1. CoNiW2P4 in No. 164: PET-OMat-S (machine-learned potential) cell volume per atom 13.4 A^3/atom
2. Ca2Al2Te5 in P-3m1: HSE06+D3 cell volume per atom 33.0 A^3/atom
3. Ta2Pd2GeSi in No. 26: PET-OMat-S (machine-learned potential) cell volume per atom 15.6 A^3/atom
4. Ti2Pd2GaSb in No. 40, under 2.5 GPa pressure: r2SCAN meta-GGA cell volume per atom 18.2 A^3/atom
5. Ti2Co3Al in R-3m: DFT (PBEsol) cell volume per atom 12.4 A^3/atom
6. Pt5SSe8Te in No. 156: r2SCAN+D3(BJ) cell volume per atom 21.0 A^3/atom
7. C6H12Cl2HgN4O3 in No. 2: SevenNet-0+D3(BJ) (machine-learned potential) cell volume per atom 10.5 A^3/atom; vs observed: volume 10.76 Å³/atom (294 K, diffraction)
8. rhombohedral BaBiO3 in R-3, -3% uniaxial strain along [0001]: DFT (PBEsol) cell volume per atom 16.2 A^3/atom; vs observed: unstrained BaBiO3 (R-3): volume 16.52 Å³/atom (diffraction)
9. Ni7Sn3 in No. 12: r2SCAN meta-GGA cell volume per atom 13.2 A^3/atom
10. C2H2Cl4 in No. 14, under 0.5 GPa pressure: SevenNet-l3i5+D3(BJ) (machine-learned potential) cell volume per atom 16.9 A^3/atom
11. SrGaSiH in No. 156: MS2 cell volume per atom 18.8 A^3/atom; vs observed: volume 19.00 Å³/atom (diffraction)
12. Y3PSb2 in P-3m1: DFT (PBEsol) cell volume per atom 26.2 A^3/atom